DFT results

PtTe7Se32 in P1, no. 1 was studied in r2SCAN+rVV10, where its volume per atom equals 30.6 A^3/atom.
YNb15B16 in Cmm2, no. 35 was studied in r2SCAN meta-GGA, where its volume per atom equals 11.7 A^3/atom.
GdAl4 in Imma, no. 74 was studied in r2SCAN meta-GGA, where its volume per atom equals 19.0 A^3/atom.
β-TeO3 was studied in r2SCAN meta-GGA, where its volume per atom equals 11.5 A^3/atom. Measurements on TeO3 (R-3c) find a volume of 11.27 Å³/atom (diffraction).
BaCa2(AsO4)2 in C2/c, no. 15 was studied in r2SCAN+rVV10, where its volume per atom equals 13.5 A^3/atom.
In4AsP3 in Amm2, no. 38 was studied in r2SCAN meta-GGA, where its volume per atom equals 26.4 A^3/atom.
Al54AsN53 in R3, no. 146 was studied in r2SCAN meta-GGA, where its volume per atom equals 10.6 A^3/atom.
Sc3Ge in P42/n, no. 86 was studied in r2SCAN+rVV10, where its volume per atom equals 21.7 A^3/atom.
Cu2InAlSe2S2 in P1 was studied in r2SCANh, where its volume per atom equals 21.3 A^3/atom.
Within r2SCAN meta-GGA, Sr2ZnMoO6 in P21/c, no. 14 is found to have a volume per atom of 12.4 A^3/atom. In the lab, Sr2ZnMoO6 (I4/m) shows a volume of 12.46 Å³/atom (diffraction).
Within r2SCAN+rVV10, K11In6Bi9 in P-1 is found to have a volume per atom of 36.1 A^3/atom. In experiments on K11In6Bi9 (P-1), the volume is 36.54 Å³/atom (diffraction).
Within r2SCAN meta-GGA, Ta11OsSi24 in C2, no. 5 is found to have a volume per atom of 14.2 A^3/atom.
Within r2SCAN meta-GGA, Ba2La2Se5 in Cmce, no. 64 is found to have a volume per atom of 30.7 A^3/atom.
Within r2SCAN+rVV10, Ga8SnGeSb4Te2 in P-42m, no. 111 is found to have a volume per atom of 28.1 A^3/atom.
GeAsSe in Pnna, no. 52 was studied in r2SCAN+rVV10, where its volume per atom equals 25.7 A^3/atom. As measured, it has a volume of 24.94 Å³/atom (diffraction).
Sr7RhRu8F48 in P1, no. 1 was studied in r2SCANh, where its volume per atom equals 13.3 A^3/atom.
Within r2SCAN+rVV10, La4PS3 in I4/mmm is found to have a volume per atom of 25.8 A^3/atom.
Within r2SCANh, Ag16CdZn7Si8Se32 in I-4, no. 82 is found to have a volume per atom of 24.3 A^3/atom.
Ag2HgSnTeSe3 in Cm, no. 8 was studied in r2SCAN+rVV10, where its volume per atom equals 28.9 A^3/atom.
Au in Im-3m, no. 229 was studied in r2SCAN meta-GGA, where its volume per atom equals 17.6 A^3/atom. In the lab, Au (Fm-3m) shows a volume of 16.96 Å³/atom (diffraction).
HfVP in Pnma, no. 62 was studied in r2SCAN meta-GGA, where its volume per atom equals 14.8 A^3/atom.
InGeTe in R-3m was studied in r2SCAN+rVV10, where its volume per atom equals 31.2 A^3/atom.
Within r2SCAN meta-GGA, Cu2Ga2TeS3 in C2, no. 5 is found to have a volume per atom of 20.6 A^3/atom.
Within r2SCAN meta-GGA, chalcocyanite (CuSO4) is found to have a volume per atom of 11.4 A^3/atom. When it is measured, the volume is 11.30 Å³/atom (diffraction).
Within HSEsol, MgP2 in Pna21, no. 33 is found to have a volume per atom of 22.7 A^3/atom.
brownmillerite Ca2Al2O5 was studied in r2SCAN+rVV10, where its volume per atom equals 11.2 A^3/atom.
MgNi in Pm-3m, no. 221 was studied in r2SCAN meta-GGA, where its volume per atom equals 13.7 A^3/atom.
K3AgSn3Se8 in P4/nbm, no. 125 was studied in r2SCAN+rVV10, where its volume per atom equals 29.2 A^3/atom.
Within r2SCAN meta-GGA, Ca2FeMoO6 in P21/c is found to have a volume per atom of 11.4 A^3/atom. Measurements on it find a volume of 11.52 Å³/atom (diffraction).
Y8TcSi7O28 in Cm, no. 8 was studied in revTPSS, where its volume per atom equals 13.4 A^3/atom.
Within r2SCAN+rVV10, Ba2HfO4 in Pbam, no. 55 is found to have a volume per atom of 16.6 A^3/atom.
Within r2SCAN meta-GGA, La2NiRh in Amm2, no. 38 is found to have a volume per atom of 23.2 A^3/atom.